r2SCAN gives tetragonal AlTaNi2 (P4/mmm, #123) a ΔH_f of -0.4 eV/atom.

MACE-MPA-0 (machine-learned potential) gives hexagonal Fe3Ir (P6_3/mmc, #194) an isotropic shear modulus μ (Hill approximation) of 35.45 GPa, a VRH-averaged elastic modulus E of 90.55 GPa, an elastic stiffness coefficient c11 of 118.1 GPa, an elastic stiffness coefficient c12 of 82.04 GPa, an elastic stiffness coefficient c13 of 2.10 GPa and an elastic stiffness coefficient c33 of 201.0 GPa.

LMBJ predicts that monoclinic Pb3HgSSe3 (Pm, #6) (on the lattice of Cd3HgSSe3) has a calculated energy band gap of 0.8 eV.

HSE06 gives monoclinic BaSrSn4 (P2/m, #10) a calculated energy band gap of 0.0 eV.

LDA predicts that rhombohedral Li3SbSSe3 (R3m, #160) has an electron band mass of 0.51 m₀.

LDA predicts that L10 NiFe (P4/mmm, #123) (+3.38% shear strain between [001] and [100]) has a magnetic moment per atom of 1.5 μB/atom. Experiment gives unstrained Fe0.5Ni0.5 (alloy, Fm-3m) a saturation moment per atom of 1.69 μB (experimental value quoted from Swartzendruber et al.).

mBJ gives rhombohedral Pb3Nb2O8 (R-3m, #166) a directional harmonic mean hole mass ⟨1/m_h*⟩⁻¹ of 1.141 m₀.

r2SCAN predicts that hexagonal VSe (vanadium monoselenide) (P6_3/mmc, #194) (+1% biaxial strain in the (0001) plane) (remark: not the ground state) has a strain along the (0001) plane normal of -0.737 %.

HSE06 predicts that tetragonal SnHgZn2S4 (I-42m, #121) (-2% biaxial strain in the (001) plane) has a calculated min. direct gap of 2.183 eV, a directional harmonic mean hole mass ⟨1/m_h*⟩⁻¹ of 1.533 m₀, a strain energy of 3.410 meV per atom and a half-trace of the in-plane stress tensor (compression negative) of -1.084 GPa.

r2SCAN gives CrCu7 (Fm-3m) a magnetic moment per atom of 0.5 μB/atom.

r²SCAN+D3(BJ) predicts that triclinic C7H11NO5 (P-1, #2) (+1% uniaxial strain along [010]) (remark: doubtful) has a directional harmonic mean hole mass ⟨1/m_h*⟩⁻¹ of 6.769 m₀.

r2SCAN predicts that monoclinic MgAgScSe3 (Cm, #8) has a calculated energy band gap of 2.0 eV.